Calculated properties

WVO4 (Cmmm, #65), uniaxial [100] strain of -2.4% by PBE → lattice constant a 6.485 Å, unit-cell parameter b 6.839 Å, lattice parameter c 2.901 Å, crystal density 7.712 g/cc, mean nearest-neighbour distance 1.953 Å, shortest V–X distance (X in the first shell) 1.965 Å
GeSi5N8 (I-4, #82), -2% equibiaxial strain in (110) by HSE06@PBE → calculated bandgap energy 5.20 eV
Rh (rhodium metal) (Fm-3m, #225) by PBE → compression modulus 254 GPa [measured: bulk modulus = 271 GPa (fcc)]
simple cubic bismuth (Pm-3m, #221) by PBEsol → crystal density 10.37 g/cc, mean nearest-neighbour distance 3.222 Å, lattice constant a 3.222 Å, Bi-site bond length averaged over the 6 nearest neighbours 3.222 Å [measured: Bi (phase not stated): density = 9.8 g/cm³ (solid phase)]
InGa3Al2N6 (Cm, #8), +2% equibiaxial strain in (001) by PET-OMAD-S (machine-learned potential) → strain energy per atom 10.59 meV per atom, average in-plane normal stress (+ tensile, − compressive) 7.054 GPa
Mg3Zn2O5 (R-3m, #166), under an applied pressure of 8 GPa by r²SCAN+rVV10 → average electron effective mass 0.38 m_e
AgRuOS (R3m, #160) by r²SCAN → magnetization M 0.25 μ_B/atom
AlInGa2O6 (P-3m1, #164), +1.5% equibiaxial strain in (10-10) by PBE → calculated bandgap energy 1.88 eV
Pb2ZrTiO6 (PZT 50/50) (Pmm2, #25) by PBEsol → calculated bandgap energy 2.42 eV
Sn2Ge5Si5 (P3m1, #156) by PBEsol → atomic volume 23.4 Å³ per atom
KScTi2O6 (I-42m) by r²SCAN (remark: doubtful: it includes the strain energy of another functional's geometry) → formation energy per atom -3.18 eV/atom
AuSbTe2 (P3m1, #156) by PBEsol → formation energy per atom 0.15 eV/atom
Nb2W2SSe7 (Pm, #6) by PBE+D3(BJ) → lattice constant a 5.777 Å, unit-cell parameter b 3.339 Å, lattice parameter c 12.54 Å, crystal density 7.812 g/cc, mean nearest-neighbour distance 2.513 Å, conventional unit cell angle β 90.21 °
SnSiS4 (C2, #5) by SCAN (remark: doubtful) → orientationally averaged effective hole mass (harmonic average) 1.490 m_e
Y2TaNbO8 (C2, #5), uniaxial [001] strain of +1.5% by MACE-MPA-0 (machine-learned potential) (remark: without LO-TO splitting) → maximum zone-center phonon frequency (no LO-TO splitting) 770 1/cm
GeSn2N4 (Pm, #6) by PBE (remark: doubtful: it includes the strain energy of another functional's geometry) → formation energy per atom 0.27 eV/atom
NaCl-type cesium fluoride by PBEsol+D3 → atomic volume 25.8 Å³ per atom [measured: volume = 27.11 Å³/atom (diffraction)]
PbSi4C3Ge2 (P3m1, #156) by rVV10 → crystal density 5.261 g/cc, mean nearest-neighbour distance 2.124 Å, lattice constant a 3.201 Å, lattice parameter c 17.82 Å, d_avg (Pb site to first-shell neighbours) 2.458 Å
rhombohedral GeSe (R3m) by GW (G₀W₀@PBE) → calculated bandgap energy 0.55 eV [measured: GeSe (orthorhombic): band gap = 1.2 eV (approximate value)]
rock-salt zirconium nitride (Fm-3m, #225) by WC → electronic DOS in a window of about ±0.2 eV centered on the Fermi energy 0.325 states/eV per atom, avg. Fermi velocity v_F 10.39 10⁵ m/s
CoPtCu2Al8 (C222, #21) by PBE → formation energy per atom -0.36 eV/atom
Sr2HfSnO6 (I4/m, #87) by MACE-MPA-0 (machine-learned potential) → formation energy per atom -2.98 eV/atom
L12 PtNi3 (Pm-3m), on the lattice of PtCu3 by PBE → electronic DOS in a window of about ±0.2 eV centered on the Fermi energy 1.703 states/eV per atom, avg. Fermi velocity v_F 2.418 10⁵ m/s, spin polarization P close to the Fermi level -72.85 %, maximum spin magnetic moment on a single atom 0.754 Bohr magnetons
MgZnSi2O6 (R3) by HSE06 → calculated smallest direct gap 6.805 eV
Ba2AlTaO6 (barium aluminum tantalate) (Fm-3m, #225) by PBE0@PBE → calculated bandgap energy 6.14 eV
Lu2Ru2GeSi (Pmn21) by PW91 → electronic DOS in a window of about ±0.4 eV centered on the Fermi energy 0.662 states/eV per atom
LaBi (lanthanum bismuthide) (Fm-3m, #225) by r²SCAN → electronic DOS in a window of about ±0.2 eV centered on the Fermi energy 0.085 states/eV per atom
Ba2ZrTiO6 (Fm-3m), at 2.5 GPa by PET-MAD-S 1.6 (machine-learned potential) → atomic volume 13.5 Å³ per atom
ZnCl2 (I-42d) by MACE-MPA-0 (machine-learned potential) → elastic stiffness c44 6.60 GPa, isotropic Poisson ratio (VRH) 0.240, longitudinal sound speed in the polycrystalline material 2.321 km/s, isotropic aggregate V_S 1.357 km/s, Debye temperature (elastic) 144.7 K
InLiO (P-42m) by PBE → crystal density 4.443 g/cc, mean nearest-neighbour distance 2.020 Å, lattice constant a 4.849 Å, lattice parameter c 8.758 Å, Li-site bond length averaged over the 2 nearest neighbours 1.866 Å
CuAl2-type Ta2Ni by PBE → formation energy per atom -0.23 eV/atom
LuAlNb2O8 (Cm) by r²SCAN → average electron effective mass 1.25 m_e